Computed values

At the MACE-MPA-0 (machine-learned potential) level, AuGe4 in Ccce, no. 68 shows an atomic volume of 20 Å³ per atom.
At the r2SCAN-L level, HfTa2N in P4/nmm, no. 129 shows an atomic volume of 15 Å³ per atom.
According to r2SCAN meta-GGA, CdRhF6 in P-31c, no. 163 has an atomic volume of 14 Å³ per atom.
At the GAM level, BaCuSn2 in Cmcm, no. 63 shows an atomic volume of 29 Å³ per atom.
At the DFT (PBEsol) level, KBaMo6S6 in P-6 shows an atomic volume of 20 Å³ per atom.
At the DFT-LDA level, YNiCu in Pmma, no. 51 (-1% biaxial strain parallel to (100)) shows an atomic volume of 16 Å³ per atom.
According to OFR2, Ag2HgSnSTe3 in Cm (-0.8% biaxial strain in the (010) plane) has an atomic volume of 30 Å³ per atom.
At the MACE-MPA-0 (machine-learned potential) level, MnFe2Pd2Ni7 in Pmm2, no. 25 (+3% biaxial strain parallel to (001)) shows an atomic volume of 12 Å³ per atom.
At the BEEF-vdW level, Nb8CuNi3Al12 in R-3m, no. 166 shows an atomic volume of 15 Å³ per atom.
At the r2SCAN meta-GGA level, Sr3MgFe2O9 in P-3m1 (-1.5% biaxial strain in the (0001) plane) shows an atomic volume of 11 Å³ per atom.
At the r2SCAN+D3(BJ) level, phenanthrene (C14H10) (at 3 GPa) shows an atomic volume of 8 Å³ per atom. Measurements on C14H10 (P21) at ambient pressure find a volume of 10.09 Å³/atom (diffraction).
According to r2SCAN+rVV10, C7H5Br2NO2 in P-1 has an atomic volume of 12 Å³ per atom. In the lab, it shows a volume of 12.35 Å³/atom (293 K, diffraction).